Calculated properties

When Ni2MnIn (space group Fm-3m) (-0.8% biaxial strain in the (001) plane) is calculated with optB86b-vdW, the total magnetic moment per atom is 1.05 Bohr magnetons per atom. Experiment gives unstrained Ni2MnIn (L21, Fm-3m) a saturation moment per atom of 1.11 μB (spontaneous magnetisation at 4.2 or 5 K). When ordered W0.5Mo0.5Te2 (space group Cm) (3 GPa) is calculated with r2SCAN+D3(BJ), the computed VBM–CBM gap is 0.79 eV. We ran DFT (LDA) on Na3SbS4 (space group I-43m) and found that its volume is 21.4 Å³/atom. Measurements on Na3SbS4 (P-421c) find a volume of 23.39 Å³/atom (diffraction). We ran PBE+U on NiCd7O8 (space group Cm) and found that its total magnetic moment per atom is 0.13 Bohr magnetons per atom. When ordered Mg0.5Zn0.5O (space group P3m1) is calculated with DFT (LDA), the ΔEf is -2.46 eV atom⁻¹. When NiFeBa4O8 (space group Pc) is calculated with r2SCAN+rVV10, the electronic density of states near the Fermi level (within about 0.4 eV) is 0.232 states/eV per atom, the spin polarization near the Fermi level is 87.33 % and the largest local magnetic moment (spin contribution) is 2.697 μB. When Fe4NiMgO8 (space group R3m) (6 GPa) is calculated with PBE+U, the total magnetic moment per atom is 0.86 Bohr magnetons per atom. In the lab, Fe4NiMgO8 (alloy, Fd-3m) shows a saturation moment per atom of 0.2132 μB (nanostructure, 5 K, SQUID saturation magnetization). We ran PBE+D3(BJ) on hcp Zn (space group P63/mmc) (+1% uniaxial strain along [0001]) and found that its electronic density of states near the Fermi level (within about 0.2 eV) is 0.184 states/eV per atom, its average Fermi velocity is 14.64 10⁵ m/s and its tension-positive uniaxial stress is 1.602 GPa. We ran PET-OMAD-S (machine-learned potential) on Cu3Au-type Cu3Pd ((111) biaxial strain, ε = +2%) and found that its elastic strain energy is 8.533 meV per atom and its avg. in-plane stress (+ = tension) is 5.259 GPa. We ran PBE0@PBE on CdRb2Se2O6 (space group R-3m) and found that its computed VBM–CBM gap is 6.11 eV. As measured, it has a band gap of 4.75 eV (powder, UV-vis diffuse reflectance). When a 2D sheet of MoTe2 (both in-plane lattice constants changed by +3%) is calculated with PW91, the computed direct band gap is 0.855 eV. When MnTiZn2O6 (space group P4/mmm) is calculated with DFT-PBE, the largest local magnetic moment (spin contribution) is 2.601 μB. When gray selenium (Se) ((0001) biaxial strain, ε = -1.6%) is calculated with PET-MAD-S 1.6+D3(BJ) (machine-learned potential) (remark: doubtful: it relaxed to a cell whose proportions differ from the given one's by over 8%), the volume is 26.8 Å³/atom. When unstrained Se (P3121) is measured, the volume is 27.26 Å³/atom (diffraction). We ran DFT-PBE on WTiCN (space group Cm) and found that its electronic density of states near the Fermi level (within about 0.4 eV) is 0.409 states/eV per atom. We ran PET-OMat-S (machine-learned potential) on Fe4HgCaO8 (space group R3m) and found that its volume is 12.5 Å³/atom. We ran DFT-PBE on alpha-NaOH (space group Cmcm) (-1.5% uniaxial strain along [100], other dimensions held) and found that its computed VBM–CBM gap is 2.84 eV. We ran DFT (LDA) on ordered Sn0.125Ge0.125Si0.75 (space group P-42m) and found that its volume is 21.5 Å³/atom. We ran DFT-PBE on Sr4SbNbS8 (space group C2/m) and found that its volume is 26.6 Å³/atom. We ran Tersoff (force field) on Ge7Si (space group P3m1) (+1% biaxial strain in the (0001) plane, other dimensions held) and found that its elastic strain energy is 2.761 meV per atom and its avg. in-plane stress (+ = tension) is 1.934 GPa. When AlInS3 (space group P63/mmc) is calculated with DFT-PBEsol, the ΔEf is -0.76 eV atom⁻¹. We ran MACE-MPA-0 (machine-learned potential) on NbTi2HfO8 (space group Imm2) and found that its VRH shear modulus G is 73.91 GPa, its E_VRH is 193.2 GPa, its Hill-averaged Poisson ratio is 0.307, its longitudinal acoustic velocity (polycrystalline average) is 6.736 km s⁻¹, its transverse wave speed cT in a polycrystalline solid is 3.556 km s⁻¹ and its Debye temperature (elastic) is 521.0 K. We ran DFT-r2SCAN on WZr5N6 (space group C2/m) (remark: doubtful: it includes the strain energy of another functional's geometry) and found that its ΔEf is -1.63 eV atom⁻¹. When ordered NiGe0.5Si0.5 (space group P21/m) (under uniaxial strain of +1.2% in the [100] direction) is calculated with DFT-PBEsol (remark: doubtful), the elastic strain energy is 1.030 meV per atom. We ran HSE06@PBE on HgPbS2 (space group R3m) and found that its computed VBM–CBM gap is 1.54 eV.